First-principles data

Cu3ZnF7 in R3m; r2SCAN+U; volume per atom 13.9 Å^3/atom
monoclinic Sr₃Zn₂Si₄ in #12; r2SCAN; volume per atom 23.4 Å^3/atom
trigonal SrMgPt₂Zn₂ in #164; r2SCAN; volume per atom 19.9 Å^3/atom
monoclinic Ca₂Au₂In₃Al in #8; r2SCAN; volume per atom 22.6 Å^3/atom
tetragonal GdAu₂ in #139; r2SCAN; volume per atom 21.4 Å^3/atom
orthorhombic La₅Pd₆ in #65; r2SCAN; volume per atom 24.9 Å^3/atom
Li2Mg2RuPdSn2 in P-4m2; r2SCAN; volume per atom 16.5 Å^3/atom
triclinic C₅H₈N₁₂O₅ in #2; r2SCAN+rVV10; volume per atom 9.3 Å^3/atom; vs observed: volume 9.91 Å³/atom (296 K, diffraction)
Zr3Ir2 in P-3m1; r2SCAN; volume per atom 20.5 Å^3/atom
monoclinic C₁₆H₁₂I₂N₄ in #14; r2SCAN+rVV10; volume per atom 11.6 Å^3/atom
triclinic LiI₂Br in #1; r2SCAN+rVV10; volume per atom 32.5 Å^3/atom
cubic Rb₂TiF₆; r2SCAN; volume per atom 17.5 Å^3/atom
cubic Ru₂WGa in #225; r2SCAN; volume per atom 14.2 Å^3/atom
tetragonal CaSc₃Zn₄ in #123; r2SCAN; volume per atom 19.6 Å^3/atom
Zr2V3Ni in P63/mmc; r2SCAN; volume per atom 15.9 Å^3/atom
hexagonal PuO(CO₃) in #194; r2SCAN; volume per atom 14.9 Å^3/atom